* Fe4CoNi [Amm2]: MACE-MPA-0 (machine-learned potential) lowest optical phonon at the zone centre (negative if imaginary) 104.3 cm⁻¹
* rhombohedral HgSnGeO [#160]: SevenNet-l3i5 (machine-learned potential) lowest optical phonon at the zone centre (negative if imaginary) 20.87 cm⁻¹
* rhombohedral SrZrN2 [#166]: PET-MAD-S 1.6 (machine-learned potential) lowest optical phonon at the zone centre (negative if imaginary) 101.6 cm⁻¹
* orthorhombic InBAsP [#31]: PET-OMat-S (machine-learned potential) lowest optical phonon at the zone centre (negative if imaginary) 61.22 cm⁻¹
* CuPt-ordered In0.5Ga0.5As, (0001) in-plane biaxial strain of -1.5%, no out-of-plane cell relaxation: PBE lowest optical phonon at the zone centre (negative if imaginary) 46.40 cm⁻¹
* orthorhombic SnO [#31]: PBE+D3(BJ) lowest optical phonon at the zone centre (negative if imaginary) 95.76 cm⁻¹, mean electronic relative permittivity 7.473, long-wavelength refractive index (mean over directions) 2.734 [experimental value: SnO (P4/nmm): refractive index = 2.78 (at 589 nm)]
* tetragonal Mg5ZnSe6 [#123]: PBE+D3 lowest optical phonon at the zone centre (negative if imaginary) -33.65 cm⁻¹
* Cs2PdI6 [Fm-3m]: PBEsol lowest optical phonon at the zone centre (negative if imaginary) 30.66 cm⁻¹
* Sc4AlN5 [R-3m]: SevenNet-0+D3(BJ) (machine-learned potential) lowest optical phonon at the zone centre (negative if imaginary) 116.6 cm⁻¹
* orthorhombic TiMnB [#69]: PET-OMat-S (machine-learned potential) lowest optical phonon at the zone centre (negative if imaginary) -263.4 cm⁻¹
* Si3As4 [P31c], -3.6% biaxial strain in the (0001) plane: PET-MAD-S 1.6+D3(BJ) (machine-learned potential) lowest optical phonon at the zone centre (negative if imaginary) 57.86 cm⁻¹
* cuprite Cu2O: WC lowest optical phonon at the zone centre (negative if imaginary) 53.34 cm⁻¹
* monoclinic MoCrO5S [#6]: PBE+D3(BJ) lowest optical phonon at the zone centre (negative if imaginary) 41.10 cm⁻¹
* hexagonal BaSi2 [#191]: PBE lowest optical phonon at the zone centre (negative if imaginary) -36.26 cm⁻¹
* CdZnS2 [P-4m2]: PBE lowest optical phonon at the zone centre (negative if imaginary) 69.53 cm⁻¹
* M-YNbO4, uniaxially strained by +0.75% along [001]: PBEsol lowest optical phonon at the zone centre (negative if imaginary) 131.8 cm⁻¹, mean electronic relative permittivity 4.917, long-wavelength refractive index (mean over directions) 2.217
* rhombohedral AlGaO3 [#161], +2% (11-20) biaxial strain: PBEsol lowest optical phonon at the zone centre (negative if imaginary) 177.7 cm⁻¹, mean electronic relative permittivity 3.856, long-wavelength refractive index (mean over directions) 1.964
* HfNb3Si2C6 [P3m1]: PET-OMAD-S (machine-learned potential) lowest optical phonon at the zone centre (negative if imaginary) 36.50 cm⁻¹
* tetragonal FeBr2 [#136]: rev-vdW-DF2 (remark: not the ground state) lowest optical phonon at the zone centre (negative if imaginary) -28.18 cm⁻¹
* NbTaN2 [P-3m1]: PBE lowest optical phonon at the zone centre (negative if imaginary) 170.7 cm⁻¹
* orthorhombic Ca3SiSe [#74], -2% (001) biaxial strain: PBEsol lowest optical phonon at the zone centre (negative if imaginary) -67.35 cm⁻¹
* orthorhombic RbYOTe [#25], -2.25% (001) biaxial strain: PET-OMat-S+D3(BJ) (machine-learned potential) lowest optical phonon at the zone centre (negative if imaginary) 34.32 cm⁻¹
* monoclinic ordered RuGe0.5Si0.5 [#4], uniaxially strained by -0.75% along [010]: PET-OMat-S (machine-learned potential) lowest optical phonon at the zone centre (negative if imaginary) 123.6 cm⁻¹
* trigonal Si2HfCN2 [#156]: SevenNet-l3i5 (machine-learned potential) lowest optical phonon at the zone centre (negative if imaginary) -191.9 cm⁻¹
* tetragonal ordered SnS0.5Se0.5 [#123], uniaxially strained by -0.8% along [100]: r²SCAN lowest optical phonon at the zone centre (negative if imaginary) -118.7 cm⁻¹
* tetragonal ordered SnS0.5Te0.5 [#123], at 1 GPa: RPBE lowest optical phonon at the zone centre (negative if imaginary) -118.5 cm⁻¹
* hexagonal Lu2GaScSe6 [#187]: MACE-MPA-0 (machine-learned potential) lowest optical phonon at the zone centre (negative if imaginary) -57.74 cm⁻¹
* tetragonal BiCuSeO [#129]: r²SCAN lowest optical phonon at the zone centre (negative if imaginary) 42.45 cm⁻¹
* tetragonal Sn2ZrTiO6 [#123]: WC lowest optical phonon at the zone centre (negative if imaginary) -209.6 cm⁻¹
* orthorhombic ordered Sn0.5Si0.5O2 [#65], (001) in-plane biaxial strain of -3%, no out-of-plane cell relaxation: PBEsol lowest optical phonon at the zone centre (negative if imaginary) 81.42 cm⁻¹, mean electronic relative permittivity 3.883
* trigonal ordered Ga0.5Al0.5N [#156]: PBE lowest optical phonon at the zone centre (negative if imaginary) 116.6 cm⁻¹, mean electronic relative permittivity 5.170, long-wavelength refractive index (mean over directions) 2.274, birefringence (extraordinary less ordinary index) 0.040 [experimental value: Ga0.5Al0.5N (alloy, P63mc): electronic permittivity = 4.4 (film, in the basal plane, infrared ellipsometry)]
* orthorhombic MgCoGeO4 [#74]: rigid-ion Morse (force field) lowest optical phonon at the zone centre (negative if imaginary) 153.4 cm⁻¹